With DFT (r2SCAN), we obtain for Eu3La3Ga2O10 (space group Fmm2) a net moment of 1.22 μB/atom.
With DFT (LDA), we obtain for Zr4Cr3N7 (space group C2/m) ([100] axis strained uniaxially by -3%) a net moment of 0.51 μB/atom.
Calculations on Sr2FeNiO6 (space group P4/mmm) with rSCAN (remark: doubtful) yield a net moment of 0.44 μB/atom. In the lab, SrFe0.5Ni0.5O3 (alloy, Pm-3m) shows a saturation moment per atom of 0.36 μB (5 K, SQUID magnetometry).
Calculations on Fe3Pt2Mn3 (space group P-4m2) with DFT (PBE) (remark: not the ground state) yield a net moment of 2.36 μB/atom.
Calculations on Hf2ZrVSe8 (space group P-3m1) (lattice parameters set to Hf2ZrVS8 values) with PBE+D3(BJ) yield a net moment of 0.09 μB/atom.
Calculations on LiNiNbO4 (space group P4322) with DFT (r2SCAN) yield a net moment of 0.29 μB/atom.
Calculations on RuFe2Pt (space group P4/mmm) with DFT (LDA) yield a net moment of 0.00 μB/atom.
With DFT (r2SCAN), we obtain for Pb2RuZrO6 (space group I4/m) a net moment of 0.20 μB/atom.